| Formula | Symmetry | Case | measured | Theory | Remark | Result |
|---|---|---|---|---|---|---|
| laffittite (HgAgAsS$_{3}$) | - | - | optical gap = 1.9 eV (at an unstated temperature) | PBEsol | - | calculated E$_{g}$ (direct) 1.166 eV |
| titanium(IV) sulfide | P-3m1 | -1.2% biaxial strain in the (0001) plane | unstrained TiS2 (1T, P-3m1): band gap = 0.17 eV | LDA (VWN) | - | calculated band-gap energy 0.0 eV |
| SnZrMn$_{2}$O$_{6}$ | R3 | - | - | r2SCAN | - | magnetic moment per atom 0.0 Bohr magnetons per atom |
| NbMn$_{2}$TiO$_{8}$ | Cmmm | - | - | PET-OMat-S (machine-learned potential) | not the ground state | cell volume per atom 11 Å³ per atom |
| Au$_{2}$AsPO$_{8}$ | C2 | - | - | PBEsol+D3(BJ) | - | calculated E$_{g}$ (direct) 1.662 eV |
| NiMo | P-6m2 | - | - | WC | doubtful: the cell is unstable against strain in DFT | single-crystal elastic constant C11 270.7 GPa; single-crystal elastic constant C12 327.9 GPa; single-crystal elastic constant C13 155.9 GPa; single-crystal elastic constant C33 441.6 GPa; single-crystal elastic constant C44 97.52 GPa |
| Si$_{5}$C$_{3}$Ge$_{2}$ | R3m | +1% biaxial strain in the (0001) plane | - | GFN1-xTB (tight binding) | doubtful: it relaxed to a cell whose proportions differ from the given one's by over 8% | cell volume per atom 16 Å³ per atom |
| zirconium ditelluride | - | atomically thin sheet, +1% uniaxial strain along a shortest lattice vector | - | PBE | - | electronic density of states near the Fermi level (within about 0.2 eV) 0.323 states/eV per atom |